DFT results

[r2SCAN+SOC] BiS2 (space group P2_1): bandgap (r2SCAN, SOC included) = 0.68 eV [observed: BiS2 (C2/m): optical gap = 1.1 eV (at an unstated temperature, by UV-Vis-NIR spectroscopy)]